Calculations on La6NO5 [C2/m] with MACE-MPA-0 (machine-learned potential) yield a cell volume per atom of 16.9 Å^3/atom.
Calculations on Pd5Sn [R32] with HISS+SOC yield a cell volume per atom of 15.5 Å^3/atom.
With DFT-PBEsol, we obtain for RhAsTe [Pca21] a cell volume per atom of 19.5 Å^3/atom.
Calculations on zinc-blende AlAs [F-43m] with PET-OMAD-S (machine-learned potential) yield a cell volume per atom of 22.9 Å^3/atom. Experimentally, it has a volume of 22.67 Å³/atom (diffraction).
With DFT (r2SCAN), we obtain for Lu4PdPt3Si4 [C2] a cell volume per atom of 19.2 Å^3/atom.
Calculations on Ge2Ru2Sr [I4/mmm] with PET-OMat-S (machine-learned potential) yield a cell volume per atom of 19.8 Å^3/atom.
Calculations on HgMgTe3Zn [Cm] with hybrid DFT (HSE06) yield a cell volume per atom of 32.6 Å^3/atom.
Calculations on LiMgPd6Sr6 [C2/m] with DFT-PBEsol yield a cell volume per atom of 24.9 Å^3/atom.
With DFT (r2SCAN), we obtain for Ca3Cu7MgZn [R-3m] a cell volume per atom of 16.9 Å^3/atom.
With DFT (r2SCAN), we obtain for Nb2NiGe2 [C2/m] a cell volume per atom of 15.1 Å^3/atom.
With WC, we obtain for La4Cu6ZnCdSn8 [I-42m] a cell volume per atom of 21.6 Å^3/atom.
With DFT (r2SCAN), we obtain for Pb3SSe2 [Cmcm] a cell volume per atom of 28.9 Å^3/atom.
Calculations on Pt2Ni2Cu5Al [C2] with EAM (force field) yield a cell volume per atom of 12.1 Å^3/atom.
Calculations on Ga2S4Sr [I422] with PET-OMat-S (machine-learned potential) yield a cell volume per atom of 24.3 Å^3/atom.
With PET-OMAD-S+D3(BJ) (machine-learned potential), we obtain for Cu4GeMg2S8Si [Amm2] a cell volume per atom of 18.0 Å^3/atom.
With SevenNet-l3i5 (machine-learned potential), we obtain for Ag4Nb3O12Ta [Im-3m] a cell volume per atom of 13.0 Å^3/atom.
Calculations on Br4Cs2ITl3 [Cm] with DFT-PBEsol yield a cell volume per atom of 41.2 Å^3/atom.
Calculations on ReSeTe [F-43m] with PET-MAD-S 1.6 (machine-learned potential) yield a cell volume per atom of 22.4 Å^3/atom.
Calculations on CuMgZr4 [P4/mmm] with DFT-PBEsol yield a cell volume per atom of 20.5 Å^3/atom.
Calculations on Ag6BiPSe8 [F-43m] with N12 yield a cell volume per atom of 26.6 Å^3/atom.
Calculations on Pb3Ru2Sn [Fmm2] with BLYP yield a cell volume per atom of 24.0 Å^3/atom.
With SevenNet-l3i5 (machine-learned potential), we obtain for CoFe3Ge3Ni2 [Amm2] a cell volume per atom of 12.5 Å^3/atom.
With rev-vdW-DF2, we obtain for Ta3VSe10 [Pm] a cell volume per atom of 31.3 Å^3/atom.
Calculations on Cu2IrNi [P4mm] with DFT (r2SCAN) yield a cell volume per atom of 12.0 Å^3/atom.